DFT results

Mn₄Zn₃Ga₂ (I4/mmm); DFT (r2SCAN); atomic volume: 15 Å³ per atom
AuScGeO5 (P-1); DFT (r2SCAN); atomic volume: 11 Å³ per atom
CuGa₂Si₂ (P-3m1); DFT (r2SCAN); atomic volume: 19 Å³ per atom
Co₂HfSnO₆ (Pmn2₁); r2SCAN+U+rVV10; atomic volume: 12 Å³ per atom
NiHf₂O₆ (P321); r2SCAN+U; atomic volume: 11 Å³ per atom
VMnAu (P4/nmm); DFT-PBEsol; atomic volume: 13 Å³ per atom
TiO(NO₃)₂ (Cmc2₁); r2SCAN+rVV10; atomic volume: 12 Å³ per atom
CdFe₂Te₄ (Pmn2₁); DFT (r2SCAN); atomic volume: 31 Å³ per atom
PaSc₃Ir₄Sb₄ (P-43m); DFT (r2SCAN); atomic volume: 22 Å³ per atom
Mn₃Al (I4/mmm); DFT (r2SCAN); atomic volume: 13 Å³ per atom
Y2MnBBi (Cmcm); r2SCAN+rVV10; atomic volume: 22 Å³ per atom
WN₂ (P6₃/mmc), no spin; DFT (r2SCAN); atomic volume: 10 Å³ per atom [observed: WN2 (R-3m): volume 13.18 Å³/atom (diffraction)]
Hf2Mo2N (Fd-3m); DFT (r2SCAN); atomic volume: 15 Å³ per atom
HfO(C₂O₄) (I-4m2); r2SCAN+rVV10; atomic volume: 11 Å³ per atom
Y₂Zn₂TaN₅ (C2/m); DFT (r2SCAN); atomic volume: 13 Å³ per atom
Bi₂HgSe₄ (R-3m); r2SCAN+rVV10; atomic volume: 27 Å³ per atom